Calculated properties

Sc2Co4BCSi2 (space group Amm2) was studied in DFT-r2SCAN, where its a-axis lattice constant equals 5.066 Å, its unit-cell parameter b equals 5.062 Å, its unit-cell parameter c equals 8.827 Å, its theoretical density equals 5.937 g/cm^3 and its average nearest-neighbor distance equals 2.183 Å.

Lu₁₀CuAu (space group I4/mmm, no. 139) was studied in DFT-r2SCAN, where its a-axis lattice constant equals 4.826 Å, its unit-cell parameter c equals 27.36 Å, its theoretical density equals 10.48 g/cm^3, its average nearest-neighbor distance equals 3.191 Å, its shortest Au–neighbor distance in the first coordination shell equals 2.970 Å and its longest Au–X distance (X = first-shell neighbor) equals 2.970 Å.

KRhF6 (space group R-3) (at 10 GPa) was studied in DFT-r2SCAN, where its a-axis lattice constant equals 6.908 Å, its unit-cell parameter c equals 6.664 Å, its theoretical density equals 4.630 g/cm^3, its average nearest-neighbor distance equals 1.949 Å, its shortest Rh–neighbor distance in the first coordination shell equals 1.854 Å and its longest Rh–X distance (X = first-shell neighbor) equals 1.854 Å. Experiment gives KRhF6 (R-3) at ambient pressure a = 7.46 Å (powder XRD).

Within rVV10, Ti₂Sn₃S₇Se₃ (space group P3m1, no. 156) (uniaxially strained by -0.75% along [112̄0]) is found to have an a-axis lattice constant of 3.678 Å, a unit-cell parameter c of 29.61 Å, a theoretical density of 4.393 g/cm^3, a longest S–X distance (X = first-shell neighbor) of 2.614 Å and a strain averaged over the two transverse directions of 0.225 %.

Within DFT-PBEsol, Al3P2As (space group I-4m2) is found to have an a-axis lattice constant of 3.918 Å, a unit-cell parameter c of 16.61 Å, a theoretical density of 2.837 g/cm^3, an average nearest-neighbor distance of 2.389 Å, a shortest Al–neighbor distance in the first coordination shell of 2.379 Å and a longest Al–X distance (X = first-shell neighbor) of 2.438 Å.

Li₂YScSe₄ (space group P2/m, no. 10) was studied in DFT-r2SCAN, where its a-axis lattice constant equals 6.839 Å, its unit-cell parameter b equals 3.963 Å, its unit-cell parameter c equals 6.865 Å, its theoretical density equals 4.389 g/cm^3, its average nearest-neighbor distance equals 2.768 Å and its lattice parameter β (conventional cell) equals 109.5 °.

Ga₂Al₄N₅P (space group P3m1, no. 156) was studied in DFT-r2SCAN, where its a-axis lattice constant equals 3.233 Å, its unit-cell parameter c equals 15.97 Å, its theoretical density equals 4.003 g/cm^3 and its average nearest-neighbor distance equals 1.935 Å.

GaAl₄N₂P₃ (space group I4̄m2, no. 119) was studied in DFT-r2SCAN, where its a-axis lattice constant equals 3.577 Å, its unit-cell parameter c equals 24.57 Å, its theoretical density equals 3.154 g/cm^3, its average nearest-neighbor distance equals 2.120 Å, its shortest Ga–neighbor distance in the first coordination shell equals 2.291 Å and its longest Ga–X distance (X = first-shell neighbor) equals 2.291 Å.

Ga2At3 (space group I41/amd) was studied in DFT-r2SCAN, where its a-axis lattice constant equals 6.690 Å, its unit-cell parameter c equals 16.91 Å, its theoretical density equals 6.751 g/cm^3, its average nearest-neighbor distance equals 3.364 Å, its shortest At–neighbor distance in the first coordination shell equals 3.345 Å and its longest At–X distance (X = first-shell neighbor) equals 3.444 Å.

Within DFT-r2SCAN, Al2PAs (space group P-4m2) (-1.2% uniaxial strain along [001]) is found to have an a-axis lattice constant of 3.956 Å, a unit-cell parameter c of 5.506 Å, a theoretical density of 3.080 g/cm^3, an average nearest-neighbor distance of 2.397 Å, a shortest As–neighbor distance in the first coordination shell of 2.437 Å and a longest As–X distance (X = first-shell neighbor) of 2.437 Å.

NaLi₂Sb (space group Fm3̄m, no. 225) was studied in DFT-PBEsol, where its a-axis lattice constant equals 6.774 Å, its theoretical density equals 3.389 g/cm^3 and its average nearest-neighbor distance equals 2.933 Å.

Within DFT-r2SCAN, VFe3 (space group Pm-3m) (-0.5% uniaxial strain along [111]) (remark: doubtful) is found to have an a-axis lattice constant of 3.649 Å, a theoretical density of 7.466 g/cm^3, an average nearest-neighbor distance of 2.568 Å, a shortest V–neighbor distance in the first coordination shell of 2.568 Å, a longest V–X distance (X = first-shell neighbor) of 2.593 Å and a strain averaged over the two transverse directions of 0.957 %.